Simulation summary

At the PBEsol level, YTi2Ni9 (R-3m) shows an elastic tensor component C33 of 335.7 GPa, an elastic tensor component C44 of 65.95 GPa, a Γ-point frequency of the computational cell's topmost phonon branch of 401.3 1/cm, a Poisson's ratio (Voigt–Reuss–Hill average) of 0.318, a polycrystalline longitudinal sound velocity of 6.088 km/s and an aggregate shear-wave velocity VS of 3.143 km/s.

At the MACE-MPA-0 (machine-learned potential) level, Fe4Ir4Mn4AlGa3 (P-43m) shows an atomic volume of 13.5 Å³ per atom.

At the PBEsol level, Te(i)^× in Na2AcSbTe4 (P2/m) (32 atoms per supercell, pure elements as reference) shows an E_form of 0.41 eV.

According to GFN1-xTB (tight binding), Nb2MoWSe8 (Pm) (remark: doubtful: it relaxed to a cell whose proportions differ from the given one's by over 8%) has an atomic volume of 18.3 Å³ per atom.

According to HISS, PbSnS2 (10-10) (P-3m1) (film 4.7 angstroms in thickness) has an E_vac − E_VBM of 5.25 eV.

At the r2SCAN level, Sn(Zr) (site 3 of 3) in HfZr5N5 (P-1) (1-in-15 replacement) shows a lattice parameter along the a axis of 4.623 Å, a unit-cell parameter b of 5.614 Å, a lattice parameter c of 6.449 Å, an average distance from the dopant site to its 5 nearest neighbors of 2.369 Å and a change in average atomic volume of 0.305 %.

At the r2SCAN level, Br(S) (site 2 of 2) in Zn3SSe2 (P3m1) (1-in-8 replacement) shows a calculated width of the largest electronic gap close to EF of 1.790 eV and a calculated gap between the highest occupied and lowest unoccupied levels of 0.000 eV.

According to PBEsol, V(Mg)^× (site 2 of 4) in Mg7CuO8 (P4/mmm) (64 atoms/cell) has a density of states within about 0.4 eV of the Fermi energy of 0.147 states/eV per atom.

According to LDA, ordered In0.2Al0.8N (100) (I-4) (film 14.2 angstroms in thickness) has a calculated minimum direct energy gap of 1.034 eV. When In0.2Al0.8N (alloy, P63mc) is measured, the band gap is 4.44 eV (film, in the basal plane, 300 K, spectroscopic ellipsometry).

According to PBEsol, I(Se) (next to 3 Mg and 1 Zn) in MgZn5S4Se2 (P3m1) (1-in-6 replacement) has a substitution energy E_sub of 1.90 eV.

According to r²SCAN+SOC, LaCu2SnSb (110) (P4/nmm) (film 8.8 angstroms in thickness) (remark: doubtful: the cells may differ in a second way, such as a distortion that only some of them made, so their differences needn't come from the stated change) has a work function of 3.83 eV.

According to r2SCAN, TiGe2 (titanium digermanide) (P6222) has a lattice parameter along the a axis of 4.918 Å, a lattice parameter c of 6.781 Å, a crystal density of 6.772 g/cm3, a nearest-neighbor distance averaged over all atoms of 2.668 Å and a closest atom–atom distance of 2.666 Å. Measurements on TiGe2 (TiSi2 type, Fddd) find a density of 6.69 g/cm³ (X-ray).

At the HSE06 level, Al(Ca)^× (4-fold site) in Ca4ZnAl (P4/mmm) (24 atoms/cell) shows a density of states within about 0.4 eV of the Fermi energy of 0.546 states/eV per atom.

At the LDA level, HfTiS2Se2 (P2/m) shows a density of states within about 0.4 eV of the Fermi energy of 0.234 states/eV per atom.

At the HSE06 level, Ga substituting for B in Ba4B2N4O (Cmce) (1 in 8) shows a lattice parameter along the a axis of 16.00 Å, a unit-cell parameter b of 7.316 Å, a lattice parameter c of 7.350 Å, an average distance from the dopant site to its 2 nearest neighbors of 1.728 Å and a change in average atomic volume of 2.371 %.

At the HSE03 level, filled beta-Mn-type Mo3Pd2N shows a density of states within about 0.4 eV of the Fermi energy of 0.426 states/eV per atom.

According to vdW-DF-C09, a nanosheet of MgMoF6 (C2/m) (2-layer) has a magnetic moment of 0.25 μB per atom.

According to r²SCAN+D3(BJ)-ATM, Hf(Sc) in Sc3MoO6 (R-3) (1-in-12 replacement) has a total magnetic moment per cell of 11 Bohr magnetons and a largest local magnetic moment (spin contribution) of 1.879 Bohr magnetons.

At the HSE06 level, a neutral Zr vacancy (6-fold site) in Zr5TaGe4 (P4/m) (30-atom cell) shows a density of states within about 0.4 eV of the Fermi energy of 0.494 states/eV per atom.

According to r²SCAN+D3(BJ)-ATM, V(S)^× (site 4 of 5) in Cd7HgS7Se (Cm) (32 atoms per supercell, pure elements as reference) has an E_form of 3.08 eV.

According to AM05, Ge substituting for Fe in fcc Fe (Fm-3m) (1 in 27) (remark: doubtful: it includes the strain energy of another functional's geometry) has a substitution energy E_sub of -1.23 eV.

At the LDA level, Cd4ZnS4Te (100) (I-4m2) (film 4.1 angstroms in thickness) shows an electron affinity of 3.96 eV.

According to PBEsol, Sr3As2 (strontium arsenide) (P-3m1) has an atomic volume of 31.7 Å³ per atom.

At the HSEsol level, RbMgMnCl6 (100) (C2) (film 13.0 angstroms in thickness) shows a calculated band-gap energy of 1.90 eV.